Computed values

compound, symmetry, system, experimental value, functional, remark, result
Ba1 Ca2 Sb2, P-3m1, holes, -, HSE06 + spin-orbit coupling, -, thermopower at 300 K for a doping level of 1e+18 cm⁻³ 470 uV/K; thermopower at 300 K for a doping level of 1e+19 cm⁻³ 277 uV/K; thermopower at 300 K for a doping level of 1e+20 cm⁻³ 125 uV/K; thermopower at 300 K for a doping level of 1e+21 cm⁻³ 68 uV/K
Al(IO3)3, P63, -, -, DFT-r2SCAN, -, "largest squared electromechanical coupling factor for thickness-shear vibration 31.5 %; largest thin-film piezoelectric coefficient e31,f 0.13 C m⁻²; energy harvesting figure of merit in the optimum orientation 0.17 GPa"
Ag2CdGeO4, I-4, electrons, -, r2SCAN + spin-orbit coupling, "The undoped crystal's own electrons and holes change the coefficient by 10 μV/K or more up to 10¹⁹ per cm³ at 300 K, up to 10²⁰ at 600 K and up to 10²⁰ at 900 K, and the second set's often at heavier doping and lower temperature too. Those values hang on the overlap, and on giving electrons and holes the same relaxation time. r2SCAN can close a real gap. HSE06 gives these bands a gap of 0.83 eV", maximum PF/τ at 300 K 1.4 ×10¹⁰ W/(m K² s); maximum PF/τ at 600 K 4.4 ×10¹⁰ W/(m K² s); maximum PF/τ at 900 K 8.3 ×10¹⁰ W/(m K² s)
Al1 H1 Li1 O5 P1, P-1, holes, -, HSE06 + spin-orbit coupling, -, thermopower at 600 K for a doping level of 1e+18 cm⁻³ 794 uV/K; thermopower at 600 K for a doping level of 1e+19 cm⁻³ 596 uV/K; thermopower at 600 K for a doping level of 1e+20 cm⁻³ 398 uV/K; thermopower at 600 K for a doping level of 1e+21 cm⁻³ 200 uV/K
O6 Pt1 Sr4, R-3c, holes, -, HSE06 + spin-orbit coupling, "The holes are so heavy that they may hop rather than move in bands, which the calculation assumes", maximum PF/τ at 300 K 6.4 ×10¹⁰ W/(m K² s); maximum PF/τ at 600 K 5.8 ×10¹⁰ W/(m K² s); maximum PF/τ at 900 K 5.5 ×10¹⁰ W/(m K² s)
Ba2 In1 S5 Ti1, Cmc2_1, -, -, r2SCAN+rVV10, -, "RMS atomic displacement (Ba, a axis, 298 K) 0.091 Å; b-axis RMS displacement of Ba at 298 K 0.102 Å; Ba c-axis RMS displacement at 298 K 0.108 Å; RMS atomic displacement (In, a axis, 298 K) 0.097 Å; b-axis RMS displacement of In at 298 K 0.111 Å; In c-axis RMS displacement at 298 K 0.105 Å"
lead chloride iodide, Pnma, -, -, r2SCAN+rVV10, -, high-frequency edge of the phonon DOS 205 1/cm; maximum ωLO(Γ) 205 1/cm; DOS-weighted average phonon frequency ωav 91 1/cm; first-moment Debye temperature 175 K; width of the widest forbidden frequency range between phonon bands 30 1/cm; zero-point energy (ZPE) 17.0 meV atom⁻¹
MnFeF5·2H2O, Imma, -, -, r2SCAN+U, -, heat capacity per unit mass at constant volume and 298 K 0.924 kJ/(kg K)
Au1 In1 Zr1, F-43m, -, -, DFT-HSE06, -, high-frequency dielectric constant 19.7; refractive index (RI) 4.44; birefringence δ 0.000; reflectance in the transparent region below the gap 0.400; optical polarizability 13.9 Å³ per formula unit
Ba3 Mg1 O9 Ru2, P-3m1, T = 300 K, -, DFT-r2SCAN, -, median mean free path of heat carriers 56 nm; κ-weighted median phonon speed 3.2 km/s; median lifetime of the phonons responsible for heat conduction 15 ps
rhombohedral bismuth ferrite, -, T = 300 K, "thermal conductivity = 2.17 W/(m K) (295 K, optothermal Raman thermometry)", r2SCAN+U, -, a-axis lattice thermal conductivity 3.9 W/(m·K); κ_lat (b axis) 3.9 W/(m·K); lattice thermal conductivity κl in the c direction 3.7 W/(m·K)
Al1 Pt1 Tm1, Pnma, -, -, DFT-r2SCAN, -, Drude plasma frequency in the a direction 4.1 eV; plasma frequency along the b axis 4.1 eV; ωp (E ∥ c) 3.1 eV